{"compound": "tetragonal MgCu₃S₄", "space_group": "P4mm", "method": "LDA", "density of states within about 0.2 eV of the Fermi energy [states/eV per atom]": 0.336}
{"compound": "orthorhombic ordered Zr₀.₅Ti₀.₅Si", "space_group": "Pmmn", "system": "at 8 GPa", "method": "LDA", "density of states within about 0.2 eV of the Fermi energy [states/eV per atom]": 0.380}
{"compound": "PdNiSi2", "space_group": "Pmc21", "system": "-1.6% uniaxial strain along [100]", "method": "PET-MAD-S 1.6 (machine-learned potential)", "atomic volume [Å3/atom]": 13.3}
{"compound": "monoclinic In₆P₄SbAs", "space_group": "Cm", "method": "PET-OMAD-S+D3(BJ) (machine-learned potential)", "atomic volume [Å3/atom]": 26.4}
{"compound": "trigonal Tl₂As₂SnS₆", "space_group": "P-3", "system": "-1.2% biaxial strain in the (0001) plane", "method": "PBE", "electron band mass [m_0]": 0.48}
{"compound": "tetragonal HfGeO₄", "space_group": "I-4m2", "method": "PET-OMat-S (machine-learned potential)", "frequency of the lowest Γ-point optical mode (negative values denote imaginary frequencies) [cm^-1]": 134.5}
{"compound": "rhombohedral CuAsSe₂", "space_group": "R3m", "lab value": "CuAsSe2 (R3m): a = 4.05, c = 19.72 Å (film, electron diffraction)", "method": "PBEsol", "cell length a [Å]": 4.322, "c-axis length [Å]": 17.12, "D_calc [g cm⁻³]": 5.331, "avg. NN distance r_NN [Å]": 2.396, "minimum distance from Cu to any other atom [Å]": 2.404}
{"compound": "orthorhombic ordered GeS₀.₅Se₀.₅", "space_group": "Pmn2₁", "method": "LDA", "remark": "doubtful: it includes the strain energy of another functional's geometry", "E_f [eV/atom]": -0.28}
{"compound": "GeC2O6", "space_group": "C2", "method": "HSE06", "theoretical band gap E_g [eV]": 6.17}
{"compound": "Cr2PSb", "space_group": "P-6m2", "method": "PBE", "remark": "not the ground state", "D_calc [g cm⁻³]": 6.365, "avg. NN distance r_NN [Å]": 2.495, "cell length a [Å]": 3.538, "c-axis length [Å]": 6.177, "mean Sb-site bond distance (CN = 6) [Å]": 2.715}
{"compound": "AlB3N4", "space_group": "Imm2", "method": "GFN1-xTB (tight binding)", "remark": "doubtful: it relaxed to a cell whose proportions differ from the given one's by over 8%", "atomic volume [Å3/atom]": 11.6}
{"compound": "InAl2N3", "space_group": "Cmc21", "method": "PBE0@PBE", "theoretical E_g (direct) [eV]": 4.136}
{"compound": "hexagonal In₂GaAlS₆", "space_group": "P-6m2", "method": "PBEsol", "remark": "doubtful: the gap is so narrow that the bands may be crossed or inverted", "theoretical band gap E_g [eV]": 0.10}
{"compound": "Y2ZrO5", "space_group": "C2/c", "system": "+0.75% biaxial strain in the (001) plane", "method": "PBEsol", "cell length a [Å]": 11.81, "lattice constant b [Å]": 5.529, "c-axis length [Å]": 7.603, "D_calc [g cm⁻³]": 5.123, "avg. NN distance r_NN [Å]": 2.119, "shortest Zr–neighbor distance in the first coordination shell [Å]": 2.090}
{"compound": "orthorhombic MgCoO₂", "space_group": "Pmmm", "system": "-1% biaxial strain in the (100) plane", "method": "PET-OMat-S (machine-learned potential)", "energy difference ΔE with respect to the unstrained lattice [meV/atom]": 1.985, "average in-plane stress (tensile positive) [GPa]": -3.268}
{"compound": "orthorhombic SrPbTi₂O₆", "space_group": "Imm2", "method": "PBE", "electron band mass [m_0]": 0.70}
{"compound": "rhombohedral Si₅C₃Ge₂", "space_group": "R3m", "system": "+3% biaxial strain in the (0001) plane, other dimensions held", "method": "PBE", "avg. NN distance r_NN [Å]": 2.025, "shortest C–neighbor distance in the first coordination shell [Å]": 1.918, "longest C–X distance (X = first-shell neighbor) [Å]": 2.038}
{"compound": "orthorhombic ScFeAl", "space_group": "Amm2", "method": "PBE", "net spin moment [μB per atom]": 0.47}
{"compound": "orthorhombic HfVTi₂O₈", "space_group": "Cmmm", "system": "on the lattice of HfNbTi2O8", "method": "PBE", "net spin moment [μB per atom]": 0.08}
{"compound": "cubic K₂LiSbI₆", "space_group": "Fm-3m", "method": "r2SCAN+SOC", "remark": "doubtful: it includes the strain energy of another functional's geometry", "E_f [eV/atom]": -1.17}
{"compound": "cubic TiCo₂Bi", "space_group": "Fm-3m", "method": "PBE", "remark": "doubtful: the cell is unstable against strain in DFT", "c11 [GPa]": 42.79, "c12 [GPa]": 162.8, "c44 [GPa]": 14.38}
{"compound": "trigonal SbTaC₂", "space_group": "P3m1", "method": "MACE-MPA-0 (machine-learned potential)", "remark": "doubtful: it includes the strain energy of another functional's geometry", "E_f [eV/atom]": 0.59}
{"compound": "Ru4GeSi3", "space_group": "R3", "method": "r2SCAN", "theoretical band gap E_g [eV]": 0.25}
{"compound": "rock-salt LiCl", "space_group": "Fm-3m", "system": "+4.5% biaxial strain in the (110) plane, other dimensions held", "method": "PBEsol", "remark": "doubtful", "directionally averaged hole effective mass (harmonic mean) [m_0]": 1.140}